orthorhombic HgP2 in Pna21 (ε_[001] = -1.5%, uniaxial) was studied in r²SCAN, where its E_strain equals 1.074 meV/atom and its uniaxial normal stress (compression negative) equals -0.981 GPa.

Na2PbGeS4 in I-42m was studied in PBE0, where its calculated band gap equals 3.93 eV.

Within rVV10, Ga3BP4 in R3m is found to have a calculated band gap of 0.64 eV.

tetragonal In3Zr in I4/mmm (+1.2% (001) biaxial strain) was studied in r2SCAN+D3(BJ)-ATM, where its calculated band gap equals 0.00 eV.

rhombohedral C2SiTi in R3m (ε_[0001] = +0.5%, uniaxial) was studied in GGA-PBEsol, where its E_strain equals 0.262 meV/atom and its uniaxial normal stress (compression negative) equals 1.636 GPa.

Within LDA, monoclinic MgSb2Si in Cm is found to have a mean density of states in a window of roughly ±0.2 eV centred on EF of 0.110 states/eV per atom.

tetragonal AgAs2Ga3Te2 in P-4m2 was studied in HSE06, where its calculated band gap equals 0.73 eV.

orthorhombic As3Sc4Te in Cmmm was studied in optB86b-vdW (remark: doubtful: it includes the strain energy of another functional's geometry), where its ΔEf equals -1.39 eV/atom.

cubic AlSc2Ti in Fm-3m was studied in LDA, where its cell volume per atom equals 18.9 Å³/atom.

Within SevenNet-l3i5 (machine-learned potential), trigonal C4Si2Ti5W in P3m1 (remark: without LO-TO splitting) is found to have a highest-frequency Γ mode without LO–TO splitting of 634 cm⁻¹.

Within M08-HX, LaBN2 in R-3m (-1.5% biaxial strain in the (10-10) plane) is found to have a calculated band gap of 5.38 eV.

rhombohedral Pb2SSe in R-3m was studied in revPBE0, where its calculated band gap equals 1.46 eV. In the lab, PbS0.5Se0.5 (alloy, Fm-3m) shows a band gap of 0.33 eV (300 K).

orthorhombic MoS2Se6Ti2W in Pmm2 ((010) in-plane biaxial strain of +2%, no out-of-plane cell relaxation) was studied in LDA, where its mean density of states in a window of roughly ±0.4 eV centred on EF equals 0.613 states/eV per atom.

Within PET-OMAD-S (machine-learned potential), cubic LuNa3O3 in Pm-3m is found to have a cell volume per atom of 13.9 Å³/atom.

orthorhombic B2LaNi in Amm2 was studied in PBEsol+SOC, where its mean density of states in a window of roughly ±0.4 eV centred on EF equals 0.586 states/eV per atom.

tetragonal Bi2Mg2Sr in I4/mmm (+1% (001) biaxial strain) was studied in PBEsol+D3, where its E_strain equals 1.211 meV/atom and its ⟨σ∥⟩ (tension positive) equals 0.641 GPa.

CdBi2PbO6 in R3 was studied in SevenNet-l3i5 (machine-learned potential), where its ΔEf equals -1.07 eV/atom.

tetragonal Cs2F4Sr in I4/mmm (-0.5% (001) biaxial strain) was studied in WC, where its calculated band gap equals 5.82 eV.

orthorhombic Al2LiTi3 in Cmmm was studied in PET-OMAD-S (machine-learned potential), where its cell volume per atom equals 15.6 Å³/atom.

Within LDA, tetragonal CoMnZn4 in P4/mmm (ε_[100] = -2%, uniaxial) is found to have a net magnetization of 0.44 μB per atom.

Within SCAN, orthorhombic GeSiSn2 in Pmm2 is found to have a calculated band gap of 0.00 eV.

HP1-silicon disulfide (pressurized to 8 GPa) was studied in r2SCAN+D3(BJ), where its cell volume per atom equals 18.4 Å³/atom. When SiS2 (I-42d) at ambient pressure is measured, the volume is 21.34 Å³/atom (diffraction).

tetragonal Ca2LaNiSr in P4/mmm (-1.5% (100) biaxial strain) was studied in vdW-DF-cx, where its mean density of states in a window of roughly ±0.2 eV centred on EF equals 0.769 states/eV per atom, its E_strain equals 3.227 meV/atom and its ⟨σ∥⟩ (tension positive) equals -1.030 GPa.

trigonal As2Be2KLi in P-3m1 was studied in GGA-PBEsol (remark: doubtful: two programs disagree under PBEsol), where its mean κ_lat (T = 300 K) equals 3.802 W m⁻¹ K⁻¹, its lattice thermal conductivity κ⊥ (normal to c) at 300 K equals 5.335 W m⁻¹ K⁻¹, its lattice thermal conductivity κL along c at 300 K equals 0.735 W m⁻¹ K⁻¹ and its orientation-averaged phonon thermal conductivity at 300 K for isotopically pure material equals 3.816 W m⁻¹ K⁻¹.